First-principles data

According to DFT (PBE), hexagonal Al2Ca3FeSi3 (P6_3/mmc) has a lattice constant a of 4.135 Å and a lattice constant c of 26.30 Å.
At the DFT (PBE) level, W2Co2CS (Pmn21) shows a lattice constant a of 3.914 Å, a lattice constant b of 5.239 Å, a lattice constant c of 6.770 Å, a density of 12.67 g/cm³, a mean distance to the nearest neighbour of 2.031 Å and a shortest distance from Co to its first shell of neighbours of 1.899 Å.
At the DFT (LDA) level, orthorhombic HfN4Nb2Ta (Pmm2) (under biaxial strain of -1% in the (001) plane) shows a lattice constant a of 2.945 Å, a lattice constant b of 5.411 Å, a lattice constant c of 5.192 Å, a density of 12.07 g/cm³, a mean distance to the nearest neighbour of 2.170 Å and a shortest distance from Nb to its first shell of neighbours of 2.174 Å.
At the DFT (PBEsol) level, hexagonal NaNbS2 (P6_3/mmc) shows a lattice constant a of 3.375 Å, a lattice constant c of 14.18 Å, a density of 4.274 g/cm³, a mean distance to the nearest neighbour of 2.562 Å, a shortest distance from Nb to its first shell of neighbours of 2.485 Å and a longest distance from Nb to its first shell of neighbours of 2.485 Å. As measured, it has a = 3.366, c = 14.52 Å (diffraction).